Simulation summary

crystal; symmetry; method; average volume per atom [Å^3/atom]; lab value
Au3Ag4In2; C2/m; DFT-PBEsol; 17.7; -
monoclinic C14H24N2NiO15P4; C2/c; r2SCAN+rVV10; 9.2; volume = 9.56 Å³/atom (293 K, diffraction)